Simulation summary

cubic NbBaO<sub>3</sub> | DFT-PBE | calculated density: 6.562 g/cm^3 | mean distance to the closest neighbouring atom: 2.236 Å | a-axis length: 4.129 Å | Nb-site bond length averaged over the 6 nearest neighbours: 2.065 Å; vs experiment: a = 4.085 Å (perovskite, first of two samples, powder diffraction)
rhombohedral ordered PbZr<sub>0.5</sub>Hf<sub>0.5</sub>O<sub>3</sub> (R3m) | RPBE | formation enthalpy: -2.39 eV per atom
trigonal Be<sub>2</sub>AsI (P3m1) | DFT (LDA) | calculated lowest direct bandgap: 1.961 eV
R8 elemental silicon, +2% (0001) biaxial strain, out-of-plane dimension fixed | PET-MAD-S 1.6 (machine-learned potential) | lowest ω<sub>opt</sub>(Γ) (< 0 if imaginary): 151.6 cm-1
tetragonal VLaNaO<sub>4</sub> (I4mm), NM calculation | DFT (LDA) (remark: doubtful) | electronic density of states near the Fermi level (within about 0.4 eV): 0.461 states/eV per atom
PtCdGa4Bi4 (C222), at 4.5 GPa | DFT-PBE | V/N: 24.6 Å³/atom
YScSi2O7 (C2) | DFT-PBEsol | V/N: 12.1 Å³/atom
cubic strontium titanium oxide (Pm-3m), +3% isotropic strain within the (001) plane | DFT-PBE | V/N: 12.8 Å³/atom; vs experiment: unstrained SrTiO3 (Pm-3m): volume = 11.85 Å³/atom (diffraction)
SrCaS2 (R-3m) | DFT (LDA) (remark: without LO-TO splitting) | highest Γ-point phonon frequency: 261 cm-1
cubic CdLiP (F-43m), in the LiZnP lattice | GW (G0W0 from PBEsol) | calculated lowest direct bandgap: 1.967 eV; vs experiment: unstrained CdLiP (half-Heusler, F-43m): band gap = 1.3 eV
Mn6RuPdN2 (P4/mmm), +1.5% biaxial strain in the (001) plane | DFT-PBE (remark: doubtful) | lattice strain Δd/d<sub>0</sub> of the (001) planes: -0.822 %
L12 Ni3Pt (Pm-3m) | DFT-PBE | electronic density of states near the Fermi level (within about 0.2 eV): 1.559 states/eV per atom | mean carrier speed at the Fermi energy: 2.661 10⁵ m/s | spin polarization near the Fermi level: -67.72 % | maximum atom-resolved spin moment: 0.703 μB
cubic niobium(III) nitride | r2SCAN+SOC | bulk modulus: 325 GPa; vs experiment: bulk modulus = 348 GPa
HfSiC2 (R3m) | DFT-r2SCAN (remark: doubtful) | hole effective mass m<sub>h</sub>* harmonically averaged over directions: 1.374 m_0
orthorhombic Ti<sub>2</sub>CSi (Pmmn), pressurized to 3 GPa | AM05 | electronic density of states near the Fermi level (within about 0.2 eV): 0.377 states/eV per atom
orthorhombic AlB<sub>5</sub>P<sub>6</sub> (Amm2) | PBE+D3 | electronic density of states near the Fermi level (within about 0.4 eV): 0.063 states/eV per atom
orthorhombic SnCu<sub>2</sub>Au (Pmmn), strained +1.12% in shear between [001] and [010] | PET-OMAD-S (machine-learned potential) | elastic strain energy: 0.217 meV atom⁻¹ | shear stress τ: 0.382 GPa
rhombohedral AlInO<sub>3</sub> (R32) | DFT (LDA) | V/N: 10.4 Å³/atom
orthorhombic Zn<sub>3</sub>Ge<sub>3</sub>P<sub>4</sub>Cl<sub>4</sub> (Imm2) | SevenNet-0 (machine-learned potential) (remark: doubtful: it relaxed to a cell whose proportions differ from the given one's by over 8%; without LO-TO splitting) | highest Γ-point phonon frequency: 323 cm-1
monoclinic ordered Si<sub>2.5</sub>Ge<sub>0.5</sub>N<sub>4</sub> (Pm) | HSE06@PBE | calculated lowest direct bandgap: 5.630 eV
trigonal Al<sub>2</sub>In<sub>3</sub>BN<sub>6</sub> (P3m1) | DFT-r2SCAN | hole effective mass m<sub>h</sub>* harmonically averaged over directions: 0.463 m_0
3R-MoSSe (R3m) | DFT (LDA) | calculated band gap: 0.61 eV; vs experiment: MoSSe (P3m1): optical gap = 1.68 eV (film, 1 layer, photoluminescence)
ScGaN2 (P3m1) | DFT-PBEsol | calculated density: 4.633 g/cm^3 | mean distance to the closest neighbouring atom: 1.984 Å | a-axis length: 3.359 Å | unit-cell edge length c: 5.235 Å | Sc-site bond length averaged over the 4 nearest neighbours: 2.060 Å
hexagonal ReWS<sub>4</sub> (P-6m2) | rev-vdW-DF2 | V/N: 17.7 Å³/atom